First-principles data

DFT-r2SCAN predicts that YbYO4 (space group Cm) has a cell volume per atom of 12.4 Å^3/atom.
AM05 gives MnFe6Al5 (space group No. 65) (remark: doubtful: it includes the strain energy of another functional's geometry) a heat of formation of -0.28 eV/atom.
evGW@r2SCAN predicts that germanium tetrahydride (space group No. 15) (at 2 gigapascals) has a calculated direct band gap of 9.306 eV.
DFT-HSE06 predicts that Fe2NiZnP (space group No. 123) (remark: not the ground state; doubtful: it includes the strain energy of another functional's geometry) has a heat of formation of 0.17 eV/atom.
mBEEF gives TiTa2Nb6 (space group P-31m) (on the lattice of TiTa2Mo6) a N(E) within ~0.2 eV of EF of 1.223 states/eV per atom.
DFT-PBEsol predicts that La2CrIr3P4 (space group No. 115) has a cell volume per atom of 16.7 Å^3/atom.
DFT-HSE06 predicts that MgAgInSe2S (space group No. 1) has a lattice parameter a of 4.160 Å, a b lattice parameter of 6.018 Å, a lattice constant c of 7.273 Å, a density ρ of 4.594 g/cc and a mean NN distance of 2.529 Å.
DFT-HSE06 predicts that In4AlP4As (space group No. 160) (biaxially strained by -1% in the (11-20) plane) has a cell volume per atom of 24.8 Å^3/atom.
optB88-vdW predicts that NiPtSi4 (space group P21212) has a heat of formation of -0.26 eV/atom.
PET-MAD-S 1.6+D3(BJ) (machine-learned potential) predicts that C4H4AlI3N2 (space group No. 2) has a heat of formation of -0.33 eV/atom.
DFT-r2SCAN gives niobium disulphide (space group No. 136) a cell volume per atom of 20.4 Å^3/atom.
optB88-vdW gives B2 WMo (biaxially strained by -1% in the (001) plane) (remark: without LO-TO splitting) a highest Γ-point phonon frequency of 179 cm^-1.
DFT-PBEsol gives Al3B2Sb5 (space group No. 119) (-4.5% (001) biaxial strain, out-of-plane dimension fixed) a direction-averaged in-plane stress σip (positive for tension) of -8.387 GPa.
r2SCAN+D3(BJ) gives C28H20N2O4 (space group No. 15) a cell volume per atom of 9.3 Å^3/atom. Experiment gives it a volume of 9.51 Å³/atom (123 K, diffraction).
WC predicts that Mg2GdAg (space group No. 139) has a N(E) within ~0.4 eV of EF of 1.183 states/eV per atom and a maximum atom-resolved spin moment of 7.136 μ_B.
SevenNet-0 (machine-learned potential) gives MgNb3Ir2NiIn2 (space group No. 38) a minimum optical phonon frequency ω_min at the Γ point (imaginary modes negative) of 46.28 cm^-1.